rhombohedral CaS₂C₂O₆F₆ (R3̄, #148) ((0001) biaxial strain, ε = +1.2%) was studied in evGW@r²SCAN, where its computed direct band gap equals 11.40 eV. Ta2V3N5 (P-6m2) was studied in r²SCAN, where its heat of formation equals -1.3 eV per atom. Within HSE06, triclinic Ag₄In₄Se₅S₃ (P1, #1) ((001) biaxial strain, ε = -1%) is found to have a unit-cell parameter a of 6.860 Å, a cell length b of 7.207 Å, a c lattice constant of 8.638 Å, a volumetric mass density of 5.372 g/cm3, a mean nearest-neighbour distance of 2.531 Å and a shortest S–neighbor distance in the first coordination shell of 2.471 Å. hexagonal CrSe (P6₃/mmc, #194) was studied in PBEsol (remark: doubtful), where its Fermi velocity averaged over the Fermi surface equals 3.525 10⁵ m/s. cubic ordered Zn₀.₂₅Cd₀.₇₅Te (Pm3̄m, #221) was studied in HSE06, where its heat of formation equals -0.3 eV per atom. tetragonal CTe₂ (P4₂/mnm, #136) was studied in r²SCAN+rVV10+SOC, where its average volume per atom equals 36 Å³ per atom. Within r²SCAN+D3(BJ), monoclinic GeBiSe (C2/m, #12) is found to have a heat of formation of -0.1 eV per atom. As measured, Ba2ScTaO6 (Fm-3m) has a band gap of 4.66 eV (powder, diffuse reflectance). Within HSE06, double perovskite Ba₂ScTaO₆ (Fm3̄m, #225) is found to have a computed VBM–CBM gap of 4.7 eV. orthorhombic Pd₂Mn (Pnma, #62) was studied in PET-OMat-S (machine-learned potential) (remark: not the ground state), where its average volume per atom equals 15 Å³ per atom. Within r²SCAN+rVV10, NbMoTe4 (Amm2) (+0.8% uniaxial strain along [100]) is found to have a unit-cell parameter a of 3.686 Å, a cell length b of 13.84 Å, a c lattice constant of 6.243 Å, a volumetric mass density of 7.293 g/cm3, a mean nearest-neighbour distance of 2.741 Å and a shortest Nb–neighbor distance in the first coordination shell of 2.784 Å. Within rVV10, orthorhombic MoNbS₄ (Pmma, #51) is found to have a bulk modulus of 54 GPa. trigonal LaBiAl₂O₆ (P3̄m1, #164) was studied in PBEsol, where its strong-absorption onset (α = 10 μm⁻¹) equals 3.767 eV, its 589 nm reflectivity equals 16.28 %, its refractive index at 589 nm equals 2.353, its imaginary refractive index (589 nm) equals 0.000, its refractive index at 193 nm equals 2.290 and its imaginary refractive index (193 nm) equals 0.938. Within HSE06, tetragonal MoZrTi₂O₈ (P422, #89) is found to have a highest spin moment of any atom of 1.710 Bohr magnetons. When TaB (Cmcm) is measured, the volume is 11.21 Å³/atom (diffraction). Within TM, TaB (Cmcm) is found to have an average volume per atom of 11 Å³ per atom. Within r²SCAN, wurtzite ZnPo (+3% (0001) biaxial strain, out-of-plane dimension fixed) is found to have a computed VBM–CBM gap of 0.0 eV. Within GW (G0W0 from r²SCAN), trigonal Hf₃ZrS₅Se₃ (P3m1, #156) is found to have a computed VBM–CBM gap of 1.0 eV. HfSnS4 (P-4m2) was studied in PBEsol, where its computed VBM–CBM gap equals 1.0 eV. TaCo4Cu (F-43m) was studied in LDA (remark: doubtful: it includes the strain energy of another functional's geometry), where its heat of formation equals -0.1 eV per atom. trigonal NaLi₂AcP₂ (P3̄m1, #164) (uniaxial strain ε = +1.6% along [0001]) was studied in HSE06, where its ⟨ε⊥⟩ equals -0.265 %. Within r²SCAN, trigonal ordered Si₀.₅Sn₀.₅ (P3m1, #156) is found to have a unit-cell parameter a of 4.235 Å, a c lattice constant of 13.99 Å, a volumetric mass density of 4.489 g/cm3, a mean nearest-neighbour distance of 2.542 Å and a minimum Sn–neighbor distance d_min of 2.598 Å. Within r²SCAN, tetragonal Co₃GeO₄ (I4̄2m, #121) is found to have a total magnetic moment per atom of 0.9 Bohr magnetons per atom. Within BEEF-vdW, cubic CaInF₆ (Fm3̄m, #225) (+3% (001) biaxial strain, out-of-plane dimension fixed) (remark: doubtful: the average over energy may be far from the value at the Fermi level itself, and can even change the other way) is found to have a density of states within about 0.2 eV of the Fermi energy of 1.808 states/eV per atom. rhombohedral Sn₂Pb₃Se₃Te₂ (R3̄m, #166) was studied in PBEsol, where its computed VBM–CBM gap equals 0.0 eV. orthorhombic Cu₂ZnTiS₂Se₂ (Fmm2, #42) was studied in CAM-B3LYP, where its average volume per atom equals 21 Å³ per atom. TaTi2Se6 (C2/m) (-3.6% biaxial strain in the (001) plane) was studied in r²SCAN+D3(BJ), where its density of states within about 0.2 eV of the Fermi energy equals 0.408 states/eV per atom, its strain-induced change in total energy equals 14.04 meV/atom and its half-trace of the in-plane stress tensor (compression negative) equals -2.592 GPa. tetragonal VCo₄Ga₃ (I4/mmm, #139) was studied in PET-OMat-S (machine-learned potential), where its bulk modulus equals 172 GPa. Within HSE06, Cu6MgGe (P4/mmm) (remark: doubtful: it relaxed to a cell whose proportions differ from the given one's by over 8%) is found to have a density of states within about 0.2 eV of the Fermi energy of 0.233 states/eV per atom. Mg2HfGeO6 (R3) (R3 order with 54% unlike pairs) was studied in SCAN (remark: doubtful: it includes the strain energy of another functional's geometry), where its total energy with respect to the R3 configuration with 46% unlike-atom pairs equals 19.05 meV/atom. Within PBEsol, Mn6ZnSnN2 (P4/mmm) is found to have a computed VBM–CBM gap of 0.0 eV. Within PBEsol, monoclinic Ba₃Ag₂Bi₄ (C2/m, #12) is found to have an average Bi-site bond length (3 nearest neighbors) of 2.971 Å. orthorhombic Ta₄Au (Fmmm, #69) ((001) biaxial strain, ε = -0.8%) was studied in MS-B86bl, where its density of states within about 0.2 eV of the Fermi energy equals 0.981 states/eV per atom. Within PBEsol, tetragonal FeNi₅Al₂ (I4/mmm, #139) is found to have an average volume per atom of 11 Å³ per atom.